DFT results

Crystal & Space group & System & lab value & Functional & Remark & Result \\
\hline
WTaSe3Te & P3m1 & neutral V_{W}, 24-atom host supercell & - & PBE+D3(BJ) & - & average DOS within approximately ±0.4 eV of the Fermi level 0.803 states/eV per atom \\
wurtzite indium(III) phosphide(10-10) & - & thickness t = 10.8 Å & InP (P63mc): band gap 1.42 eV (nanostructure, 300 K, photoluminescence) & hybrid DFT (HSE06) & - & calculated bandgap 1.8 eV \\
ordered Ge0.5Si0.5O2(100) & Pmn21 & thickness t = 8.4 Å & - & DFT-PBEsol & - & electron affinity (EA) 5.7 eV \\
rhombohedral Sb & R-3m & Ge substituting for Sb, 1 in 32 & - & DFT-PBEsol & - & ΔE_sub 0.1 eV \\
NbAs & I41md & (100) surface, 3.4 Å film & - & DFT (LDA) & doubtful: it includes the strain energy of another functional's geometry & surface formation energy 2.1 J m-2 \\
Cd2Zn3S3Se2 & Cm & P_{S} (next to 4 Zn), site fraction 1/9 & - & DFT-PBE & - & cell length a 7.003 Å; lattice parameter b 4.042 Å; lattice parameter c 16.93 Å; ⟨d⟩ from the doped site to its 4 NNs 2.361 Å; relative change in mean atomic volume 0.126 % \\
AlBN2 & Cm & (010) surface, 6.8 Å film & - & HSE06@PBE & - & electron affinity (EA) 2.4 eV \\
ilmenite-type magnesium metagermanate(0001) & R-3 & thickness t = 9.3 Å & - & rigid-ion Morse (force field) & - & surface formation energy 1.2 J m-2 \\
carbon (C) & - & N_{C} in a sheet, 5.56% N doping & - & DFT-PBE & doubtful: the moment doesn't fit the electron count, so bands are partly filled on this k-mesh & calculated energy separation between the highest filled and lowest empty states 0.000 eV \\
HfZr2N3 & I4/mmm & neutral V_{Zr}, 30-atom supercell, elemental reference states & - & rev-vdW-DF2 & doubtful: it includes the strain energy of another functional's geometry & defect formation energy 2.6 eV \\
Cu2TeS2Se2 & Fmm2 & sheet, number of layers: 1 & - & r2SCAN+D3(BJ) & doubtful & ionization energy 5.4 eV \\
boron phosphide (BP) & - & (110) film, ~8 Å thick & - & HSE06@PBE & - & calculated bandgap 1.3 eV \\
Si2CGe(11-20) & P3m1 & thickness t = 3.4 Å & - & DFT-PBE & - & electron affinity (EA) 4.2 eV \\
Na2LiGaAs2(110) & Cmce & thickness t = 9.2 Å & - & DFT-PBE & - & mean nearest-neighbour (NN) spacing 2.666 Å; vertical distance between the film's topmost and bottommost nuclei 7.532 Å; minimum nearest-neighbour distance 2.374 Å \\
RbBe2BO3F2 & R32 & neutral V_{F}, 36-atom supercell, elemental reference states & - & DFT (r2SCAN) & - & defect formation energy 7.0 eV \\
α-stannous oxide & - & - & - & DFT-PBE & - & average DOS within approximately ±0.2 eV of the Fermi level 0.033 states/eV per atom \\
HfMoN2 & P-6m2 & - & - & PET-OMat-S (machine-learned potential) & - & volume 11 Å3/atom \\
nickel monosilicide (NiSi) & - & (100) film, ~10 Å thick, outermost Si replaced by Ge & - & DFT (LDA) & - & workfunction 4.9 eV \\
Cd2HgSe3 & P3m1 & - & - & PET-OMat-S (machine-learned potential) & - & volume 30 Å3/atom \\
Hf2Zr2CN3 & R-3m & - & - & DFT-PBE & - & average DOS within approximately ±0.4 eV of the Fermi level 0.292 states/eV per atom \\
TeSe2 & P1 & - & - & PET-OMAD-S (machine-learned potential) & - & volume 26 Å3/atom \\
ordered InAs0.5Sb0.5(11-20) & P3m1 & thickness t = 9.1 Å & - & HSEsol & - & ionization energy 5.3 eV \\
WSeTe & P63mc & sheet, 1 layer & - & DFT (r2SCAN) & doubtful & electron affinity (EA) 3.9 eV \\
Zr2AlC MAX phase & P63/mmc & neutral Al_{i}, 32-atom supercell, elemental reference states & - & PET-OMat-S (machine-learned potential) & - & defect formation energy -0.8 eV \\
tungsten sulfoselenide (WSeS) & P-6m2 & Sb_{S} (site 1 of 2), site fraction 1/12 & - & PBE+D3(BJ) & doubtful & cell spin magnetic moment 0.185 Bohr magnetons; maximum site-projected spin moment 0.029 Bohr magnetons \\
InAl2Sb3 & Imm2 & (010) surface, 20.2 Å film & - & DFT (r2SCAN) & - & mean nearest-neighbour (NN) spacing 2.692 Å; vertical distance between the film's topmost and bottommost nuclei 18.54 Å; minimum nearest-neighbour distance 2.644 Å \\
TaMoS4 & P-6m2 & Cl_{S} (next to 3 Ta), doped with 25% chlorine and biaxially strained by -1% in the (0001) plane & - & DFT (LDA) & doubtful: the average over energy may be far from the value at the Fermi level itself, and can even change the other way & average DOS within approximately ±0.4 eV of the Fermi level 0.059 states/eV per atom \\
ZnSiO3 & C2/m & - & ZnSiO3 (C2/c): volume 11.05 Å³/atom (diffraction) & DFT-PBEsol & - & volume 12 Å3/atom \\
SbVTe4 & Pmn21 & - & - & DFT-PBEsol & - & volume 27 Å3/atom \\
WMoN2 & P63/mmc & neutral H interstitial, 32-atom cell, from the pure elements & - & optB86b-vdW & doubtful: it includes the strain energy of another functional's geometry & defect formation energy 1.8 eV \\
gallium trihydride (GaH3) & Fd-3m & - & - & DFT-PBE & doubtful & mean nearest-neighbour (NN) spacing 1.754 Å; cell length a 9.315 Å; mean nearest-neighbour (NN) distance of gallium for a coordination number of 6 1.754 Å \\
PdCoO2 delafossite & - & - & - & DFT-PBEsol & - & average DOS within approximately ±0.4 eV of the Fermi level 0.398 states/eV per atom \\